DFT results

DFT-PBEsol run on BiInSe₂ in No. 8 finished: volume per atom = 27.2 Å³/atom
DFT (r2SCAN) run on CdZnSr₄Ge₄O₂S₁₂ in No. 81 finished: compression modulus = 47 GPa
HLE17 run on CoCsO₂ in No. 227 finished: DOS within ~0.2 eV of E_F = 0.287 states/eV per atom, spin polarisation of the electronic states near the Fermi level = -99.94 %, largest atomic spin magnetic moment = 2.827 Bohr magnetons; vs measured: CoCsO2 (Cmce): ordered moment 2.628 μB (for Co, 300 K, neutron powder diffraction)
DFT (r2SCAN) run on Al₆PtNi₃Ru₂ in No. 123 finished: elastic stiffness coefficient c33 = 323.4 GPa, elastic stiffness coefficient c44 = 110.2 GPa, Poisson's ratio ν_H in the Hill approximation = 0.283, longitudinal wave velocity of the polycrystalline aggregate = 6.361 km s⁻¹, polycrystalline transverse sound velocity = 3.501 km s⁻¹, Debye temperature Θ_D from the average sound velocity = 497.1 K
SevenNet-0 (machine-learned potential) run on Ca₅P₈ in No. 12, (001) in-plane biaxial strain of +2% finished: volume per atom = 23.1 Å³/atom
DFT-PBEsol run on Pd₄PtFe₅ in No. 65 finished: DOS within ~0.2 eV of E_F = 0.638 states/eV per atom, spin polarisation of the electronic states near the Fermi level = -52.35 %, largest atomic spin magnetic moment = 2.892 Bohr magnetons
PET-OMat-S (machine-learned potential) run on Ga₃In₂P₄Sb in No. 8, -2.4% strain applied along the [010] axis finished: strain energy = 4.242 meV per atom, applied uniaxial stress (σ > 0 for tension) = -2.291 GPa
hybrid DFT (HSE06) run on tetragonal WO₃ in No. 130 (remark: doubtful: the cell's symmetry or starting geometry may have kept it from a lower structure) finished: calculated electronic band gap = 1.71 eV; vs measured: WO3 (P21/c): band gap 2.8 eV (approximate)
DFT-PBEsol run on Zn₂MgO₃ in No. 119, (110) in-plane biaxial strain of -1% finished: calculated lowest direct bandgap = 1.361 eV; vs measured: Zn2MgO3 (alloy, P63mc): band gap 3.99 eV (film, optical transmission)
PET-OMAD-S (machine-learned potential) run on kesterite-type SnCu₂MgSe₄ finished: compression modulus = 58 GPa
hybrid DFT (HSE06) run on Ag₂AuTe₂ in No. 12, (010) in-plane biaxial strain of -2.4% finished: calculated electronic band gap = 0.00 eV
G0W0+BSE run on coesite (SiO₂), (100) in-plane biaxial strain of +2% finished: reflectance at 589 nm = 5.306 %, refractive index at 589 nm = 1.599, refractive index at 193 nm = 1.754, k at 193 nm = 0.000; vs measured: unstrained SiO2 (moganite, C2/c): refractive index 1.52 (at 589 nm, mean index)
DFT-PBEsol run on In₂NaBr₃ in No. 15, C2-ordered, unlike-pair fraction 56% (remark: doubtful: it relaxed to a cell whose proportions differ from the given one's by over 8%) finished: static relative permittivity = 20.4
hybrid DFT (HSE06) run on V₂NiMnO₇ in No. 5 (remark: not the ground state; doubtful: it relaxed to a cell whose proportions differ from the given one's by over 8%) finished: largest atomic spin magnetic moment = 4.353 Bohr magnetons
rVV10 run on Co₄HfGe₆ in No. 121 (remark: doubtful: the average over energy may be far from the value at the Fermi level itself, and can even change the other way) finished: DOS within ~0.4 eV of E_F = 0.519 states/eV per atom
PET-OMat-S (machine-learned potential) run on AgAu in No. 166 finished: volume per atom = 17.8 Å³/atom
PET-MAD-S 1.6 (machine-learned potential) run on Hf₄MgN₅ in No. 71 finished: Hill shear modulus = 157.2 GPa, Young's modulus E in the Hill approximation = 383.9 GPa, Poisson's ratio ν_H in the Hill approximation = 0.221, longitudinal wave velocity of the polycrystalline aggregate = 6.101 km s⁻¹, polycrystalline transverse sound velocity = 3.650 km s⁻¹, Debye temperature Θ_D from the average sound velocity = 534.7 K
DFT (r2SCAN) run on Nb4W2Mo3 in P-3m1, +1% biaxial strain in the (0001) plane finished: DOS within ~0.2 eV of E_F = 0.565 states/eV per atom, strain energy = 3.207 meV per atom, half-trace of the in-plane stress tensor (compression negative) = 2.934 GPa
DFT (r2SCAN) run on Al₅Ir₄Mn in No. 123, cell parameters taken from MnCo₄Al₅ finished: DOS within ~0.2 eV of E_F = 0.245 states/eV per atom, spin polarisation of the electronic states near the Fermi level = -68.55 %, largest atomic spin magnetic moment = 1.390 Bohr magnetons
hybrid DFT (HSE06) run on ErRbS₂ in No. 166, uniaxial ε_[11̄00] = +2%, ε_⊥ = 0 finished: magnetic moment per atom = 0.75 Bohr magnetons per atom
DFT (r2SCAN) run on Fe5CoPt4 in Cmmm, on the lattice of Fe5CoNi4 finished: DOS within ~0.2 eV of E_F = 0.556 states/eV per atom, spin polarisation of the electronic states near the Fermi level = -36.05 %, largest atomic spin magnetic moment = 2.838 Bohr magnetons
TM run on KMn2F7 in Cmmm finished: magnetic moment per atom = 0.80 Bohr magnetons per atom
DFT-PBEsol run on AlMg in No. 12, cell parameters taken from MgGa finished: DOS within ~0.2 eV of E_F = 0.443 states/eV per atom
MS-PBEl run on TaMoTiC₃ in No. 15 (remark: doubtful: it includes the strain energy of another functional's geometry) finished: formation energy from the elements = -0.48 eV atom⁻¹